Simulation summary

[DFT (r2SCAN)] NaIn2I3 (Immm), -3% biaxial strain in the (010) plane: ⟨ε∞⟩ = 5.807, isotropically averaged refractive index n(λ → ∞) = 2.410
[HLE16] BrCl3Cs2InK (Pm): ⟨ε∞⟩ = 2.343, isotropically averaged refractive index n(λ → ∞) = 1.531
[EV93] Mg3Zn2Se5 (I-4m2): ⟨ε∞⟩ = 4.973, isotropically averaged refractive index n(λ → ∞) = 2.230, optical birefringence (extraordinary minus ordinary) = -0.033
[HLE16] FrRbAg2Te2 (P-3m1): ⟨ε∞⟩ = 4.679, isotropically averaged refractive index n(λ → ∞) = 2.163
[DFT (r2SCAN)] CdI4LiNa (P2/m): ⟨ε∞⟩ = 3.862, isotropically averaged refractive index n(λ → ∞) = 1.965
[DFT (PBEsol)] AgCuGa2O4 (P-6m2) (remark: doubtful): ⟨ε∞⟩ = 6.129, isotropically averaged refractive index n(λ → ∞) = 2.476
[DFT (r2SCAN)] As2Cd2O8Sr (R-3): ⟨ε∞⟩ = 3.676, isotropically averaged refractive index n(λ → ∞) = 1.917, optical birefringence (extraordinary minus ordinary) = -0.001
[DFT (PBEsol)] Ba2La2O2SSe2 (C2/m): ⟨ε∞⟩ = 5.570, isotropically averaged refractive index n(λ → ∞) = 2.360
[DFT (PBEsol)] NaBaAgSnTeS3 (P1): ⟨ε∞⟩ = 6.810, isotropically averaged refractive index n(λ → ∞) = 2.610
[DFT (r2SCAN)] O2Si (I-4): ⟨ε∞⟩ = 2.064, isotropically averaged refractive index n(λ → ∞) = 1.437, optical birefringence (extraordinary minus ordinary) = 0.002 [experiment: O2Si (amorphous): electronic permittivity = 2.13 (293 K, square of refractive index), refractive index = 1.46 (glass); O2Si (quartz (amethyst), P3121): size of the birefringence = 0.009 (single crystal)]
[EV93] CsI4KRb2 (Cmmm): ⟨ε∞⟩ = 2.643, isotropically averaged refractive index n(λ → ∞) = 1.626
[DFT (PBEsol)] As2BaMgSr (Cm) (remark: doubtful): ⟨ε∞⟩ = 9.294, isotropically averaged refractive index n(λ → ∞) = 3.049
[DFT (r2SCAN)] In2S3 (C2/c) (remark: doubtful): ⟨ε∞⟩ = 7.671, isotropically averaged refractive index n(λ → ∞) = 2.770 [experiment: In2S3 (β, I41/amd): electronic permittivity = 6.5 (300 K, n-type); In2S3 (γ, P-3m1): refractive index = 3.06 (300 K, As-doped)]
[r2SCAN+D3(BJ)] LiIrSe2 (R-3m), on the lattice of LiIrS2 (remark: doubtful): ⟨ε∞⟩ = 12.98, isotropically averaged refractive index n(λ → ∞) = 3.603
[EV93] B2PAs (I-42d), -1.5% uniaxial strain along [110]: ⟨ε∞⟩ = 9.386, isotropically averaged refractive index n(λ → ∞) = 3.064
[AM05] LiNbO2 (P63/mmc), -3% uniaxial strain along [11-20], other dimensions held: ⟨ε∞⟩ = 8.403, isotropically averaged refractive index n(λ → ∞) = 2.899
[r2SCAN+D3(BJ)] Ge2HfO8Zr (I-4m2), +1.5% biaxial strain in the (100) plane: ⟨ε∞⟩ = 4.114, isotropically averaged refractive index n(λ → ∞) = 2.028
[EV93] Rb2CdI3Cl (Immm): ⟨ε∞⟩ = 3.292, isotropically averaged refractive index n(λ → ∞) = 1.814
[DFT (r2SCAN)] K2HfCl2I4 (C2/m), -1.2% uniaxial strain along [001]: ⟨ε∞⟩ = 3.513, isotropically averaged refractive index n(λ → ∞) = 1.874
[DFT (PBEsol)] AcHNaSb (P-6m2) (remark: doubtful): ⟨ε∞⟩ = 11.68, isotropically averaged refractive index n(λ → ∞) = 3.418
[DFT (r2SCAN)] CdMgS2 (Pm): ⟨ε∞⟩ = 4.246, isotropically averaged refractive index n(λ → ∞) = 2.061
[r2SCAN+D3(BJ)] Fr2Hg2Li2Se3Te (C2) (remark: doubtful): ⟨ε∞⟩ = 6.050, isotropically averaged refractive index n(λ → ∞) = 2.460
[DFT (PBEsol)] Br3ClK2Pd (Amm2) (remark: doubtful): ⟨ε∞⟩ = 3.123, isotropically averaged refractive index n(λ → ∞) = 1.767
[DFT (PBEsol)] BiRhZr (F-43m), +2% biaxial strain in the (001) plane, other dimensions held (remark: doubtful): ⟨ε∞⟩ = 19.86, isotropically averaged refractive index n(λ → ∞) = 4.456
[DFT (r2SCAN)] PbCd3Se4 (I-42m): ⟨ε∞⟩ = 6.585, isotropically averaged refractive index n(λ → ∞) = 2.566
[SG4] BeCd3S2Se2 (R3m) (remark: doubtful): ⟨ε∞⟩ = 6.776, isotropically averaged refractive index n(λ → ∞) = 2.603
[DFT (r2SCAN)] SnS2 (Pna21): ⟨ε∞⟩ = 5.166, isotropically averaged refractive index n(λ → ∞) = 2.273 [experiment: SnS2 (CdI2 type, P-3m1): refractive index = 2.72 (single crystal, at 2100 nm, in the basal plane, 300 K, reflectivity); SnS2 (P-3m1): electronic permittivity = 7.6 (in the basal plane)]
[DFT (PBEsol)] NaScTe2 (P63/mmc) (remark: doubtful): ⟨ε∞⟩ = 9.986, isotropically averaged refractive index n(λ → ∞) = 3.160
[DFT (PBEsol)] Cd4MgSe5 (I-4m2) (remark: doubtful): ⟨ε∞⟩ = 7.101, isotropically averaged refractive index n(λ → ∞) = 2.665
[DFT (r2SCAN)] CaTe6Zn5 (P3m1): ⟨ε∞⟩ = 7.117, isotropically averaged refractive index n(λ → ∞) = 2.668
[DFT (PBEsol)] AlGaO2P2Zn2 (Pc) (remark: doubtful): ⟨ε∞⟩ = 8.002, isotropically averaged refractive index n(λ → ∞) = 2.829
[DFT (r2SCAN)] AsLuO8VY (I-4m2): ⟨ε∞⟩ = 3.704, isotropically averaged refractive index n(λ → ∞) = 1.925, optical birefringence (extraordinary minus ordinary) = 0.165